First-principles data

With rVV10, we obtain for ZnPbSe₂ (P6₃mc) a heat of formation of -0.5 eV atom⁻¹.
With r2SCAN+rVV10, we obtain for Tl₆AsSbO₆ (Cm) (remark: doubtful: it includes the strain energy of another functional's geometry) a heat of formation of -0.9 eV atom⁻¹.
Calculations on WAs (I4₁md) with revPBE (remark: doubtful: it includes the strain energy of another functional's geometry) yield a heat of formation of 0.2 eV atom⁻¹.
With DFT (PBE), we obtain for Zn3S2Te (I-4m2) a heat of formation of -0.6 eV atom⁻¹.
With DFT (PBE), we obtain for PbSi2CGe2 (P3m1) a heat of formation of 0.5 eV atom⁻¹.
With AM05, we obtain for Bi2Os2O7 (Fd-3m) (remark: doubtful: it includes the strain energy of another functional's geometry) a heat of formation of -1.0 eV atom⁻¹.
With SCAN, we obtain for wolframite nickel(II) tungstate (ferromagnetic) (remark: doubtful: it includes the strain energy of another functional's geometry) a heat of formation of -2.0 eV atom⁻¹. In the lab, NiWO4 (P2/c) shows a formation enthalpy of -270.9 kcal/mol (298 K).
Calculations on Pb₇S₄Se₃ (R3̄m) (R3̄m-type order, 43% pairs of dissimilar atoms) with DFT (LDA) yield a heat of formation of -0.7 eV atom⁻¹.
Calculations on SnGe₅Si₂ (P3m1) with PET-OMat-S (machine-learned potential) yield a heat of formation of 0.1 eV atom⁻¹.
Calculations on Cu₂As (P4/nmm) with PET-OMat-S (machine-learned potential) yield a heat of formation of 0.0 eV atom⁻¹.
With PBE+U, we obtain for FeMnRbF₆ (C2/c) a heat of formation of -2.9 eV atom⁻¹.
With DFT (PBE), we obtain for V₂SiGe (Pmmm) a heat of formation of -0.2 eV atom⁻¹.
Calculations on Pb3Hf2ZrO9 (P4/mmm) with SevenNet-l3i5 (machine-learned potential) yield a heat of formation of -2.5 eV atom⁻¹.
With PBE+U, we obtain for Mn₂K₂Rb₄O₅ (P4₂/mnm) a heat of formation of -1.5 eV atom⁻¹.
With SevenNet-l3i5 (machine-learned potential), we obtain for Ga₄ScYN₆ (Cm) a heat of formation of -0.8 eV atom⁻¹.
Calculations on In₄CdAs₄O (R3m) with DFT (r2SCAN) yield a heat of formation of -0.5 eV atom⁻¹.
With MACE-MPA-0 (machine-learned potential), we obtain for ReWSe₂Te₂ (P3m1) (remark: doubtful: it includes the strain energy of another functional's geometry) a heat of formation of -0.1 eV atom⁻¹.
With DFT (PBE), we obtain for Ni3Fe (Pmmn) a heat of formation of -0.1 eV atom⁻¹.
With r2SCAN+D4, we obtain for Bi5SbSe4Te5 (Cm) (remark: doubtful: it includes the strain energy of another functional's geometry) a heat of formation of -0.3 eV atom⁻¹.
With SCAN, we obtain for Hf₃WO₈ (C2/m) (remark: doubtful: it includes the strain energy of another functional's geometry) a heat of formation of -3.3 eV atom⁻¹.
With DFT (r2SCAN), we obtain for nickeline (nickel monoarsenide) (initial symmetry P63/mmc) a heat of formation of -0.3 eV atom⁻¹. Measurements on NiAs (P63/mmc) find a formation enthalpy of -73.291 kJ/mol, or -0.37981 eV/atom (single crystal, 298.15 K).
Calculations on Ga2PSb (R3m) with PET-MAD-S 1.6 (machine-learned potential) yield a heat of formation of -0.3 eV atom⁻¹.
Calculations on PtNiGeSi (P4mm) with DFT (PBEsol) yield a heat of formation of -0.4 eV atom⁻¹.
With PET-OMat-S (machine-learned potential), we obtain for Al₅GaP₅Sb (Cm) a heat of formation of -0.5 eV atom⁻¹.
With PET-MAD-S 1.6 (machine-learned potential), we obtain for NiAs-type PtSb (P63/mmc) (started as P63/mmc) a heat of formation of -0.4 eV atom⁻¹. Measurements on it find a formation enthalpy of -105 kJ/mol (298.15 K, direct synthesis calorimetry).
Calculations on Mn₄SrBa₃F₁₆ (Cm) with PBE+U yield a heat of formation of -3.6 eV atom⁻¹.
Calculations on zincblende indium(III) phosphide with DFT (PBEsol) yield a heat of formation of -0.2 eV atom⁻¹. In experiments on it, the formation enthalpy is -88.7 kJ/mol (298 K).
Calculations on Cu4PAs (P4mm) with MACE-MPA-0 (machine-learned potential) yield a heat of formation of 0.0 eV atom⁻¹.
Calculations on GaAlZr₁₀Si₆ (P3̄1m) with DFT (r2SCAN) yield a heat of formation of -0.8 eV atom⁻¹.
Calculations on 3R-copper scandium oxide with SevenNet-l3i5 (machine-learned potential) yield a heat of formation of -2.4 eV atom⁻¹.
Calculations on Mo₃TaN₄ (P2/m) with DFT (r2SCAN) yield a heat of formation of -0.7 eV atom⁻¹.
Calculations on NbMn₃KO₉ (Pmn2₁) with PBE+U yield a heat of formation of -2.1 eV atom⁻¹.